As measured, ZnS (P63mc) has a band gap of 3.85 eV (4H). According to rev-vdW-DF2, 4H-ZnS (initial space group P63mc, form 2) has a calculated smallest direct gap of 2.079 eV.

At the DFT (LDA) level, SnPb3O4 in I4mm (-2.4% biaxial strain in the (001) plane) shows a calculated smallest direct gap of 2.040 eV.

Measurements on In0.5Ga0.5N (alloy, wurtzite, P63mc) find a band gap of 1.75 eV (film, 295 K, optical absorption). At the GW (G₀W₀@PBE) level, GaInN2 in R-3m shows a calculated smallest direct gap of 1.229 eV.

Experimentally, unstrained AlN (wurtzite, P63mc) has a band gap of 6.23 eV (direct). At the DFT-r2SCAN level, wurtzite AlN in P6_3mc (+0.75% biaxial strain parallel to (0001)) shows a calculated smallest direct gap of 4.719 eV.

In experiments on Sn3N4 (γ, spinel, Fd-3m), the band gap is 1.6 eV (direct, approximate). According to DFT-PBE, Sn3N4 in I-43d has a calculated smallest direct gap of 0.366 eV.

Measurements on unstrained BaZr0.5Sn0.5O3 (alloy, Pm-3m) find a band gap of 4.2 eV (UV-vis diffuse reflectance at room temperature). According to rSCAN, Ba2ZrSnO6 in P4/mmm (+1% biaxial strain parallel to (001)) has a calculated smallest direct gap of 3.108 eV.

At the DFT-PBEsol level, Cs2SeBr6 in Fm-3m (-0.5% biaxial strain parallel to (001)) shows a calculated smallest direct gap of 2.028 eV.

According to PBE0@PBE, an isolated sheet of BiSbSe2Te has a calculated smallest direct gap of 2.291 eV.

At the HSE06@PBE level, Na2GeO3 in Cmc21 (at 5 GPa) shows a calculated smallest direct gap of 5.322 eV.

As measured, unstrained WMoSe4 (alloy, P63/mmc) has a smallest direct gap of 1.56 eV (optical absorption at room temperature). According to r2SCAN+D3(BJ), WMoSe4 in P-6m2 (-1% biaxial strain parallel to (0001)) has a calculated smallest direct gap of 1.459 eV.

According to r2SCAN+rVV10, HfZr2TiO8 in P-4m2 has a calculated smallest direct gap of 2.757 eV.

According to DFT-HSE06, Ga2BAs3 in P3m1 has a calculated smallest direct gap of 0.765 eV.

According to HSE06@PBE, SnSiS2Se2 in C2 (+4.5% biaxial strain parallel to (001)) has a calculated smallest direct gap of 2.646 eV.

According to HSEsol, Zr3GeO8 in Cm has a calculated smallest direct gap of 5.616 eV.

According to DFT-r2SCAN, Pb3Nb2SnO9 in Cm has a calculated smallest direct gap of 1.825 eV.

According to DFT-HSE06, cubic perovskite YAlO3 in Pm-3m has a calculated smallest direct gap of 5.025 eV.

At the PBE+D3 level, Ga3PAs2 in Cm (-1% [010] uniaxial strain) shows a calculated smallest direct gap of 0.614 eV.

According to vdW-DF-C09, an isolated sheet of TiSSe has a calculated smallest direct gap of 0.418 eV.

At the DFT-HSE06 level, Li5TaO5 in C2/m shows a calculated smallest direct gap of 5.420 eV.

According to rev-vdW-DF2, Ga2NCl in P-6m2 has a calculated smallest direct gap of 0.554 eV.

According to WC, Mg4ZrSnO8 in P2/m has a calculated smallest direct gap of 3.524 eV.

At the r2SCAN+rVV10+SOC level, InGa3S4 in P3m1 shows a calculated smallest direct gap of 1.770 eV.

At the DFT-PBE level, Cu2CdSnO4 in C2/m (-1.5% biaxial strain parallel to (001)) shows a calculated smallest direct gap of 0.448 eV.

According to DFT-PBE, InAlPSb in Pmm2 (+1% biaxial strain parallel to (001)) has a calculated smallest direct gap of 0.235 eV.